Calculated properties

monoclinic zinc metaarsenite (ZnAs2O4) (space group P2_1/c, #14), start: r²SCAN by GW (G₀W₀@r2SCAN) -> calculated bandgap energy 5.88 eV
hexagonal calcium monotelluride (CaTe) (space group P6_3/mmc, #194) by HSE -> calculated bandgap energy 2.80 eV; vs expt.: CaTe (Fm-3m): optical gap = 4.1 eV
triclinic NiTcSi14N32 (space group P-1, #2) by HSE -> calculated bandgap energy 2.28 eV
trigonal Be4Se3S (space group P3m1, #156) by HSE -> calculated bandgap energy 4.05 eV
orthorhombic Cs2Rb2BaSrTh2O8 (space group Pma2, #28) by HSE -> calculated bandgap energy 4.72 eV
Hf12TlInGe4C6 (space group P-6) by r²SCAN -> calculated bandgap energy 0.00 eV
Ag2CuSbS4 (space group I-42m) by HSE06 with spin-orbit coupling -> calculated bandgap energy 0.67 eV
orthorhombic Sr3Hf2O7 (space group Ccce, #68) by HSE -> calculated bandgap energy 5.76 eV
orthorhombic PdIn3 (space group Cmcm, #63) by revTPSS -> calculated bandgap energy 0.00 eV
tetragonal Li2AgAsS4 (space group I-4, #82) by HSE -> calculated bandgap energy 2.64 eV
tetragonal RbSn (space group I4_1/acd, #142) by HSE -> calculated bandgap energy 1.22 eV
orthorhombic MgAl3As3Te (space group Pca2_1, #29) by HSE -> calculated bandgap energy 2.39 eV
tetragonal TiV2MoO10 (space group P4/n, #85) by HSE -> calculated bandgap energy 2.61 eV
triclinic Ca2Hf3O8 (space group P-1, #2) by HSE -> calculated bandgap energy 5.40 eV
Ga2Ge2SeS (space group R3m) by HSE -> calculated bandgap energy 0.94 eV
orthorhombic Zr7N9 (space group Immm, #71) by r²SCAN -> calculated bandgap energy 0.00 eV
monoclinic Rb5Ce2GdS8 (space group C2/m, #12) by r2SCAN+rVV10 -> calculated bandgap energy 1.35 eV
monoclinic Rb16K16NaO8Cl15 (space group P2, #3) by HSE -> calculated bandgap energy 1.58 eV
rhombohedral Sr3P2O (space group R-3c, #167) by G0W0 with spin-orbit coupling -> calculated bandgap energy 2.46 eV
monoclinic BiCuRuS4 (space group P2_1, #4) by HSE06+D3 -> calculated bandgap energy 1.18 eV
B1 baria by PBE0 -> calculated bandgap energy 4.03 eV; vs expt.: band gap = 4.2 eV (single crystal)
monoclinic CaScAl3O7 (space group P2_1, #4) by HSE -> calculated bandgap energy 5.90 eV
ZnBe3O4 (space group I-42m) by r²SCAN -> calculated bandgap energy 5.14 eV
Ba6Hf3O10(O2)2 (space group C2/c) by HSE -> calculated bandgap energy 4.80 eV